Simulation summary

Bi2TeS2 (R3m) by r²SCAN and r²SCAN+rVV10 → refractive indices for light polarised (across c) 4.160, refractive indices for light polarised (along c) 3.221
Ag6TaVS8 (P-4m2) by DFT (r2SCAN) → refractive indices for light polarised (across c) 2.233, refractive indices for light polarised (along c) 2.232
Ba3Sb2P (P-62m) by r²SCAN and r²SCAN+rVV10 → refractive indices for light polarised (across c) 2.588, refractive indices for light polarised (along c) 3.386
NSe2 (P1) by r²SCAN and r²SCAN+rVV10 → refractive indices for light polarised (at θ = 3° from z and φ = 171° from x) 1.745, refractive indices for light polarised (at θ = 87° from z and φ = −2° from x) 2.140, refractive indices for light polarised (at θ = 90° from z and φ = −92° from x) 2.812
BaGe4O9 (P321) by DFT (r2SCAN) → refractive indices for light polarised (across c) 1.807, refractive indices for light polarised (along c) 1.787 [experimental value: refractive index = 1.797 (at 589 nm, in the basal plane, polarizing microscope), refractive index = 1.783 (at 589 nm, along c, polarizing microscope)]
Na6PbO5 (I4mm) by DFT (r2SCAN) → refractive indices for light polarised (across c) 1.831, refractive indices for light polarised (along c) 1.797
CuBe2GaTe4 (I-42m) by r²SCAN and r²SCAN+rVV10 → refractive indices for light polarised (across c) 2.945, refractive indices for light polarised (along c) 2.940
Ag2SiTe2Se (Cmc2_1) by DFT (r2SCAN) → refractive indices for light polarised (along a) 3.127, refractive indices for light polarised (along b) 2.983, refractive indices for light polarised (along c) 3.234
MgGa2Te4 (I-4) by r²SCAN and r²SCAN+rVV10 → refractive indices for light polarised (across c) 2.757, refractive indices for light polarised (along c) 2.829
Y2MgS4 (Cmc2_1) by DFT (r2SCAN) → refractive indices for light polarised (along a) 2.484, refractive indices for light polarised (along b) 2.409, refractive indices for light polarised (along c) 2.419
Ag2GaBO4 (I-4) by DFT (r2SCAN) → refractive indices for light polarised (across c) 2.135, refractive indices for light polarised (along c) 2.100
C6H8BKN4 (Cmc2_1) by DFT (r2SCAN) → refractive indices for light polarised (along a) 1.634, refractive indices for light polarised (along b) 1.602, refractive indices for light polarised (along c) 1.575